compound & space group & system & experimental value & method & remark & result \\
\hline
triclinic Mn$_{4}$Al$_{11}$ & - & - & formation enthalpy = -318.1 kJ/mol & DFT (r2SCAN) & - & heat of formation -0.22 eV/atom \\
orthorhombic MoCoB & #62 & - & - & DFT (PBEsol) & - & bulk elastic modulus 333 GPa \\
tetragonal Pd$_{2}$SeI$_{2}$ & #141 & - & - & optB86b-vdW & - & magnetization M 0.00 μB/atom \\
tetragonal Hf$_{2}$Ni & #140 & (101) facet, no spin & - & DFT (r2SCAN) & - & specific surface energy 2.03 J m-2 \\
MgMoF6 & R-3 & - & - & derived from the RPA on the spins' coupling (on r2SCAN+U's orbitals) & too small to rank the orders & ΔE$_{RPA}$ = E(FM) − E(lowest antiparallel order) 0.0 meV per magnetic atom \\
tetragonal Ba$_{3}$In$_{2}$O$_{5}$F$_{2}$ & #139 & - & - & DFT (r2SCAN) & - & bulk elastic modulus 97 GPa \\
orthorhombic V$_{3}$GaC & #63 & - & - & DFT (r2SCAN) & - & calculated E$_{gap}$ 0.00 eV \\
orthorhombic ordered HgSe$_{0.25}$S$_{0.75}$ & #31 & (100) facet & - & r2SCAN+rVV10 & - & specific surface energy 0.28 J m-2 \\
cubic SrCu$_{3}$Mn$_{4}$O$_{12}$ & #204 & - & - & hybrid DFT (HSE06) & - & volume per atom 9.4 Å³ per atom \\
orthorhombic Bi$_{2}$SiO$_{5}$ & #36 & - & - & G0W0 from r2SCAN (with r2SCAN's spin-orbit coupling added) & - & calculated lowest direct energy gap at the G0W0 level including spin–orbit interaction 4.22 eV; calculated minimum direct gap minus fundamental gap from G0W0 with spin-orbit coupling 0.05 eV \\
NbCoB2 & Pnma & - & - & DFT (r2SCAN) & - & bulk elastic modulus 277 GPa \\
K2ZnTe2 & P-4m2 & - & - & r2SCAN+rVV10 & - & density ρ 4.07 g/cc; E$_{hull}$ (compound itself excluded from the hull) 101 meV atom⁻¹; E$_{coh}$ 2.64 eV/atom \\
eta-Hf$_{3}$N$_{2}$ & - & (01-12) facet & - & DFT (r2SCAN) & - & specific surface energy 2.47 J m-2 \\
cubic perovskite SrFeO3 & Pm-3m & - & density = 5.488 g/cm³ (perovskite, from unit-cell volume) & hybrid DFT (HSE06) & - & density ρ 5.64 g/cc; E$_{hull}$ (compound itself excluded from the hull) 46 meV atom⁻¹ \\
Mn3GeO6 & R3 & - & - & hybrid DFT (HSE06) & the magnetic order is undecided & magnetization M 0.00 μB/atom \\
tetragonal CaCo$_{2}$Si$_{2}$ & #139 & - & - & r2SCAN+DMFT at 600 K with a fixed double counting & - & percentage of magnetic-ion-derived states at the poorer edge of the DMFT gap E$_{g}$, reported as 0 if E$_{g}$ is zero or set by a wide band 0.00 % \\
Ba4Nb4O11 & P4/mmm & (112) surface & - & DFT (r2SCAN) & - & specific surface energy 1.36 J m-2 \\
cubic BaInO$_{3}$ & #221 & - & - & DFT (r2SCAN) & - & calculated E$_{gap}$ 0.00 eV \\
hexagonal Ti$_{2}$Sn & #194 & - & - & DFT (r2SCAN) & - & heat of formation -0.37 eV/atom \\
tetragonal ordered Mg$_{0.25}$Cd$_{0.25}$Zn$_{0.5}$Se & #121 & - & - & hybrid DFT (HSE06) & - & calculated smallest direct band-gap energy E$_{g}$,dir 2.38 eV \\
rhombohedral BaZn(CO$_{3}$)$_{2}$ & #148 & - & - & hybrid DFT (HSE06) & - & bulk modulus calculated with the HSE06 hybrid functional 80 GPa; HSE06 shear modulus G 26 GPa; modulus of elasticity (HSE06) 70 GPa \\
cubic Ni$_{2}$FeAl & #225 & - & - & DFT (r2SCAN) & - & magnetization M 0.94 μB/atom \\
MnTiO3 & R3c & (11-26) surface & - & r2SCAN+U & - & specific surface energy 1.35 J m-2 \\
CsCl-type FeAl & - & no spin & FeAl (B2, Pm-3m): formation enthalpy = -50 kJ/mol & DFT (r2SCAN) & - & heat of formation -0.07 eV/atom \\
tetragonal ordered MgTe$_{0.75}$Se$_{0.25}$ & #115 & (201) facet & - & DFT (r2SCAN) & - & specific surface energy 0.49 J m-2 \\
rhombohedral Ti$_{2}$Be$_{3}$Ga & #166 & - & - & DFT (r2SCAN) & - & heat of formation -0.34 eV/atom \\
Sc2ZnN & P63/mmc & - & - & DFT (r2SCAN) & - & modulus of elasticity in shear 54 GPa; E 138 GPa \\
tetragonal CuGa$_{2}$AsTe$_{2}$ & #119 & - & - & r2SCAN+rVV10 & - & volume per atom 25.4 Å³ per atom \\
orthorhombic Ba$_{2}$CuS$_{3}$ & #71 & - & - & DFT (r2SCAN) & - & magnetization M 0.00 μB/atom \\
monoclinic ordered AgGaTe$_{0.5}$S$_{1.5}$ & #5 & - & - & hybrid DFT (HSE06) & - & calculated E$_{gap}$ 1.91 eV \\
cubic TaGe & #198 & - & - & anisotropic Eliashberg theory in r2SCAN & - & anisotropic Eliashberg T$_{c}$ (r2SCAN) 0.0 K \\
SrLaMnSbO6 & P21 & - & - & hybrid DFT (HSE06) & - & average altermagnetic splitting ⟨ΔE⟩ from HSE06 0.005 eV \\